First-principles data

We ran CHGNet 0.3.0 (machine-learned potential) on HfWO5 (I4mm) and found that its volume is 19.5 Å³ per atom.
We ran r²SCAN on GeC (P3m1) (-3% biaxial strain in the (0001) plane) and found that its volume is 11.3 Å³ per atom.
When tetragonal AuBr (P4_2/ncm, #138) (-2.4% isotropic strain within the (001) plane) is calculated with PBE+D3, the volume is 25.8 Å³ per atom. As measured, unstrained AuBr (P42/ncm) has a volume of 28.02 Å³/atom (diffraction).
We ran MACE-MPA-0 (machine-learned potential) on cubic GeSe (under 2 GPa) and found that its volume is 22.0 Å³ per atom. In the lab, GeSe (Pnma) at ambient pressure shows a volume of 22.57 Å³/atom (diffraction).
When orthorhombic CsRbSnBrI5 (Imm2, #44) is calculated with PET-MAD-S 1.6 (machine-learned potential), the volume is 42.9 Å³ per atom.
We ran EAM (force field) on L11 PtCu (R-3m, #166) and found that its volume is 12.8 Å³ per atom.
We ran GGA-PBE on tetragonal AuIn (P4/mmm, #123) and found that its volume is 21.5 Å³ per atom.
When monoclinic Co8Si3Ge (Pm, #6) is calculated with MACE-MPA-0 (machine-learned potential), the volume is 10.9 Å³ per atom.